Calculated properties

In experiments on FeB (Pnma), the bulk modulus is 248 GPa (powder, X-ray diffraction in a diamond anvil cell to 24 GPa). FeB [No. 63] was studied in DFT (r2SCAN), where its compression modulus equals 256 GPa.
La$_{4}$SiO$_{2}$ [No. 63] was studied in r2SCAN+rVV10, where its compression modulus equals 83 GPa.